DFT results

| compound | space group | system | functional | remark | result | measured |
|---|---|---|---|---|---|---|
| SrAu4CTe | R3m | - | r2SCAN+D4 | - | D(E) averaged from about 0.2 eV below to about 0.2 eV above EF 0.620 states/eV per atom | - |
| W2MoO9 | Cmmm | +2% biaxial strain in the (001) plane | HSE06@PBE | - | calculated bandgap 1.83 eV | - |
| KScO2 | R-3m | -3% uniaxial strain along [1-100] | PBEsol | without LO-TO splitting | highest-frequency Γ mode without LO–TO splitting 531 1/cm | - |
| Cd2OS | P3m1 | +3.6% biaxial strain in the (0001) plane, other dimensions held | optB86b-vdW | - | strain energy 22.71 meV atom⁻¹; average in-plane normal stress (+ tensile, − compressive) 4.609 GPa | - |
| TaO2F | P42/mmc | -3% biaxial strain in the (001) plane | HSE06@PBE | - | calculated bandgap 4.00 eV | unstrained TaO2F (Pm-3m): optical gap 4.1 eV (powder, diffuse reflectance) |
| Mg2Cd4Se3Te3 | P3m1 | on the lattice of Mg2Zn4Se3Te3 | PBEsol | doubtful | calculated bandgap 0.47 eV | - |
| CsGaF4 | I-4m2 | - | LDA | - | frequency of the lowest Γ-point optical mode (negative values denote imaginary frequencies) -54.25 1/cm | - |
| ordered AlAs0.625Sb0.375 | Cm | - | PBE | - | mean Al-site bond distance (CN = 4) 2.565 Å | - |
| ordered CuIn0.5Ga0.5Se2 | I-4 | +3% biaxial strain in the (100) plane | CHGNet 0.3.0 (machine-learned potential) | - | atomic volume 24.1 Å3/atom | - |
| CeRhIn5 | P4/mmm | -1.2% biaxial strain in the (001) plane | MACE-MPA-0 (machine-learned potential) | - | strain energy 2.649 meV atom⁻¹; average in-plane normal stress (+ tensile, − compressive) -1.505 GPa | - |
| InGaAlP3 | P3m1 | - | HSE06@PBE | - | calculated smallest direct gap 1.971 eV | - |
| In | I41/amd | - | rev-vdW-DF2 | - | atomic volume 28.5 Å3/atom | In (I4/mmm): volume 25.49 Å³/atom (diffraction) |
| Al5BN6 | P3m1 | at 10 GPa | PBEsol | - | directional harmonic mean hole mass ⟨1/mh*⟩⁻¹ 0.920 m_0 | - |
| Pb4SnSe5 | R-3m | - | PBEsol | - | atomic volume 28.0 Å3/atom | - |
| Ba2SrCrO5 | I4/mcm | - | r2SCAN | - | magnetization M 0.00 μB per atom | - |
| ordered Cs0.5Rb0.5PbI3 | P4/mmm | at 4.5 GPa | PBEsol | - | (V − V0)/V0 -15.87 % | - |
| Ca2CuSbO4 | P4/mmm | - | MACE-MPA-0 (machine-learned potential) | - | frequency of the lowest Γ-point optical mode (negative values denote imaginary frequencies) -150.1 1/cm | - |
| MoVC | P3m1 | - | PET-OMat-S (machine-learned potential) | - | C44 84.03 GPa; Poisson's ratio from the Hill-averaged bulk and shear moduli 0.288; polycrystalline longitudinal sound velocity 7.214 km/s; aggregate shear-wave velocity VS 3.934 km/s; Debye temperature from elastic constants 574.3 K | - |
| Na2GaAlO4 | C2/m | - | PBEsol | - | low-frequency dielectric constant 9.5 | - |
| AlZrCN | P4/mmm | +0.75% biaxial strain in the (001) plane | PBEsol | without LO-TO splitting | highest-frequency Γ mode without LO–TO splitting 617 1/cm | - |
| Co2AlNi | P-6m2 | - | EAM (force field) | doubtful: it relaxed to a cell whose proportions differ from the given one's by over 8% | G_VRH 43.80 GPa; Young's modulus (Voigt–Reuss–Hill average) 117.2 GPa; C11 187.2 GPa; C12 103.0 GPa; C13 74.27 GPa; C33 205.3 GPa | - |
| La4Ni3O10 | I4/mmm | - | PBEsol | - | D(E) averaged from about 0.4 eV below to about 0.4 eV above EF 0.233 states/eV per atom; near-EF spin polarization -10.69 % | - |
| Pb4MgSe3Te2 | R3m | - | PBE | - | aggregate shear-wave velocity VS 1.742 km/s; Debye temperature from elastic constants 185.6 K | - |
| ordered Cs0.75Rb0.25 | Fm-3m | +2% biaxial strain in the (111) plane | PW91 | - | D(E) averaged from about 0.2 eV below to about 0.2 eV above EF 0.732 states/eV per atom; average Fermi velocity 5.955 10⁵ m/s | - |